Simulation summary

Task: estimate the DFT (PBEsol) result for Li2CdSiSe3Te in Cm.
Answer: atomic volume 24.8 Å³/atom

Task: estimate the AM05 result for PbTe2 in I4/mcm.
Answer: atomic volume 33.1 Å³/atom

Task: estimate the SG4 result for Sn3Si5GeC3 in Cm.
Answer: atomic volume 18.0 Å³/atom

Task: estimate the DFT-LDA result for ZnGePAs in #160.
Answer: atomic volume 20.6 Å³/atom

Task: estimate the DFT (PBEsol) result for AgAuAlGaSe4 in I-4.
Answer: atomic volume 24.1 Å³/atom

Q: What does DFT (PBEsol) give for RbTl<sub>3</sub>Si<sub>2</sub>Se<sub>6</sub> in #1?
A: The atomic volume is 29.2 Å³/atom.

In the lab, unstrained MgO (Fm-3m) shows a volume of 9.35 Å³/atom (300 K, diffraction).
Task: estimate the DFT (r2SCAN) result for h-MgO (biaxially strained by -1.5% in the (11-20) plane).
Answer: atomic volume 10.8 Å³/atom

When LiI (Fm-3m) is measured, the volume is 27.00 Å³/atom (diffraction).
Task: estimate the DFT (r2SCAN) result for wurtzite LiI.
Answer: atomic volume 32.7 Å³/atom